DFT results

Calculations on Pb3CdTe4 [I4/mmm] with MACE-MPA-0 (machine-learned potential) yield an energy relative to the Imma order of 7.750 meV/atom.
Calculations on GeSi<sub>2</sub>C<sub>2</sub>Sn [Imm2] ((010) biaxial strain, ε = -0.75%) with r2SCAN yield a density of states within about 0.2 eV of the Fermi level of 0.231 states/eV per atom, an energy relative to the unstrained cell of 1.568 meV/atom and a mean in-plane stress, positive in tension of -2.256 GPa.
Calculations on HfZrO<sub>4</sub> [Pc] ((001) biaxial strain, ε = -1.5%) with r2SCAN (remark: doubtful) yield a mean electron mass of 2.06 m_e.
With HSE06@PBE, we obtain for Mo4S5Se3 [P3m1] a theoretical band gap of 0.8 eV.
Calculations on BiSbTe2 [P3m1] (-2.4% biaxial strain in the (0001) plane) with PBE+D3(BJ) yield a lattice constant a of 4.258 Å, a lattice constant c of 24.24 Å, a density of 7.668 g/cm³, a mean distance to the nearest neighbour of 3.036 Å, a shortest distance from Te to its first shell of neighbours of 2.992 Å and a longest distance from Te to its first shell of neighbours of 3.409 Å.
With PBEsol, we obtain for NbZrO<sub>4</sub> [P-4m2] a volume of 11 Å³/atom.
With PBE+D3(BJ), we obtain for wurtzite GaN ((11-20) biaxial strain, ε = +1.5%) a volume of 12 Å³/atom. Measurements on unstrained GaN (P63mc) find a volume of 11.52 Å³/atom (diffraction).
Calculations on In4Sb3I3 [P2/m] (-1.5% biaxial strain in the (001) plane) with WC yield a volume of 33 Å³/atom.
With PET-OMat-S (machine-learned potential), we obtain for SnGe [C2/m] (remark: without LO-TO splitting) a top optical phonon of 165 cm-1.
Calculations on Hf<sub>2</sub>GeSiO<sub>8</sub> [I-4] (uniaxial [100] strain of -3%) with PBEsol yield a volume of 10 Å³/atom.
Calculations on RbAgO [I4/mmm] with TPSS yield a volume of 25 Å³/atom. Experimentally, it has a volume of 23.74 Å³/atom (diffraction).
Calculations on Ge<sub>2</sub>N<sub>2</sub>O [Cmc2<sub>1</sub>] with SevenNet-l3i5 (machine-learned potential) yield a volume of 14 Å³/atom. Measurements on it find a volume of 13.68 Å³/atom (diffraction).
Calculations on HfTi<sub>3</sub>AlN<sub>3</sub> [P-6m2] with PBEsol yield a volume of 12 Å³/atom.
With r2SCAN, we obtain for MgSc2PbO6 [Imm2] an energy of formation of -2.7 eV/atom.
Calculations on AuIn<sub>2</sub>Sn<sub>2</sub>Sb [R3m] ((0001) biaxial strain, ε = -1.2%) with rev-vdW-DF2 yield a theoretical band gap of 0.0 eV.
With PW91, we obtain for PbFeO<sub>2</sub> [P4/mmm] a density of states at the Fermi level of 1.222 states/eV per atom, a mean Fermi velocity of 1.464 10⁵ m/s, a spin polarisation near the Fermi level of -88.65 % and a largest spin moment on one atom of 3.440 μB.
Calculations on K<sub>3</sub>MnAs<sub>2</sub> [Ibam] with PBE yield a net moment of 0.7 μB/atom.
Calculations on V<sub>6</sub>FeAu [Pm-3] (constrained to the V<sub>6</sub>FeNi lattice) with PBEsol yield a mean distance to the nearest neighbour of 2.285 Å and a mean distance from the Au site to its 12 nearest neighbours of 2.594 Å.
Calculations on W<sub>4</sub>SSe<sub>7</sub> [P3m1] (uniaxial [11-20] strain of -3%) with PBE+D3(BJ) yield a volume of 19 Å³/atom.
Calculations on fcc Fe with EAM (force field) (remark: doubtful: the cell is unstable against strain in DFT) yield a shear modulus (Hill average) of 28.68 GPa, a Young's modulus (Hill average) of 78.59 GPa, an elastic constant C11 of 105.5 GPa, an elastic constant C12 of 98.75 GPa and an elastic constant C44 of 80.00 GPa. In the lab, Fe (Fm-3m) shows a Young's modulus of 120 GPa (austenite (fcc), 1185 K, dynamic technique), a C11 of 154 GPa (γ (fcc), single crystal, 1428 K, adiabatic, approximate), a C12 of 122 GPa (fcc, 1428 K) and a C44 of 77 GPa (fcc, 1428 K). In the lab, Fe (bcc, Im-3m) shows a shear modulus of 81 GPa.
With PBE0, we obtain for BiSb<sub>3</sub>S<sub>2</sub>Te<sub>4</sub> [Cm] a theoretical band gap of 0.8 eV.
With WC, we obtain for wurtzite SiC (uniaxial [0001] strain of +1%) a theoretical band gap of 2.1 eV. Experiment gives unstrained SiC (2H, P63mc) a band gap of 3.2 eV.
With LDA, we obtain for Pb2OSe [P-4m2] (remark: without LO-TO splitting) a top optical phonon of 173 cm-1.
With RPBE, we obtain for Na<sub>2</sub>YS<sub>2</sub>F [Cmmm] (constrained to the Na<sub>2</sub>YSe<sub>2</sub>F lattice) a theoretical smallest direct gap of 2.130 eV.